Simulation summary

Crystal  Symmetry  Case  Theory  Remark  Result  expt.
La3Te2S2  C2/m  -  DFT (r2SCAN)  -  formation energy from the elements -2.14 eV atom⁻¹  -
C28H12F4N4O2S2  P-1  -  r2SCAN+D3(BJ)-ATM  -  computed Eg 0.36 eV  -
TiNbCo5Pt  Pmm2  -  PBEsol+DMFT  -  largest long-lived d-shell local moment in the paramagnetic state 0.324 μ_B; largest instantaneous d-shell moment m_inst 1.726 μ_B; m*/m_band 1.539  -
C6H12Te2  P-1  -  optB88-vdW  doubtful: it includes the strain energy of another functional's geometry  formation energy from the elements -0.01 eV atom⁻¹  -
MnBAsO  Pmc21  -  DFT-LDA  -  net spin moment 0.00 μ_B/atom  -
C6H4F8N2O6  P-1  (100) plane strained biaxially by +0.8%  PET-OMat-S+D3(BJ) (machine-learned potential)  -  volume 11.5 Å³/atom  unstrained C6H4F8N2O6 (P-1): volume 11.69 Å³/atom (293 K, diffraction)
InGeP  P3m1  -  DFT (r2SCAN)  -  directionally averaged hole effective mass (harmonic mean) 0.069 m₀; median energy of optical transitions 3.621 eV  -
Au4Ni  I4/mmm  -  EAM (force field)  -  elastic stiffness c44 49.81 GPa; Hill-averaged Poisson ratio 0.405; polycrystalline longitudinal sound velocity 3.373 km s⁻¹; aggregate shear-wave velocity VS 1.348 km s⁻¹; Debye temperature derived from elastic moduli 181.1 K  -
CuZnO2  P3m1  -  DFT (r2SCAN)  -  a-axis lattice constant 3.193 angstrom; length of lattice vector c 5.257 angstrom; calculated density 5.758 g/cc; mean NN distance 1.943 angstrom  -
MoP  P63/mmc  (0001) plane strained biaxially by -1%  DFT (PBEsol)  -  computed Eg 0.00 eV  unstrained MoP (P-6m2): band gap 0 eV (a metal, no gap)
Sn8GaN4  I4/m  -  DFT (PBEsol)  -  volume 19.9 Å³/atom  -
LaYAl2  Fm-3m  -  RPA@r2SCAN  doubtful: it includes the strain energy of another functional's geometry  structural energy difference relative to the P4/mmm form 6.19 meV atom⁻¹  -
MgZn4S3Se2  R3m  -  DFT (PBEsol)  -  electron band mass 0.15 m₀  -
LaSeH  P-6m2  -  hybrid DFT (HSE06)  -  strong-absorption onset (α = 10 μm⁻¹) 3.792 eV; reflectance at 589 nm 21.72 %; refractive index at a wavelength of 589 nm 2.746; k (589 nm) 0.000; refractive index at a wavelength of 193 nm 2.567; k (193 nm) 2.311  -
Zr2PdCu3Al2  P3m1  -  MACE-MPA-0 (machine-learned potential)  -  B0 130 GPa  -
V2Pt2S6TeSe  P1  -  r2SCAN+D3(BJ)  -  calculated density 6.266 g/cc; mean NN distance 2.363 angstrom; a-axis lattice constant 6.598 angstrom; b-axis length 6.801 angstrom; length of lattice vector c 6.809 angstrom; mean first-shell distance at the V site 2.400 angstrom  -
ordered Cs2.5K0.5Sb  P-6m2  -  SevenNet-0 (machine-learned potential)  without LO-TO splitting  highest phonon wavenumber at q = 0 (without LO–TO splitting) 85 cm^-1  -
CuSiP2  I-42d  -3.6% uniaxial strain along [100], other dimensions held  hybrid DFT (HSE06)  -  computed Eg 0.00 eV  -
C4H6N4O3S2  P-1  at 6 GPa  r2SCAN+D3(BJ)-ATM  -  volume 8.6 Å³/atom  C4H6N4O3S2 (P-1) at ambient pressure: volume 10.81 Å³/atom (100 K, diffraction)
BTe  Fmm2  sheared by +2.25% between the [010] and [100] axes  DFT-LDA  -  electron band mass 0.36 m₀  -
Na5AgAs2S8  Pm  uniaxial [010] strain of -1.5%  PET-OMAD-S (machine-learned potential)  -  volume 25.3 Å³/atom  -
SrGaSiH  P3m1  (10-10) plane strained biaxially by +1.2%  DFT (r2SCAN)  without LO-TO splitting  highest phonon wavenumber at q = 0 (without LO–TO splitting) 1152 cm^-1  -
CaMgMo2N6  P1  (010) plane strained biaxially by +2%, remaining dimensions unchanged  HSE06@PBE  -  computed Eg 1.18 eV  -
Fe4CoMn4  I4/mmm  -  DFT (PBEsol)  -  volume 10.2 Å³/atom  -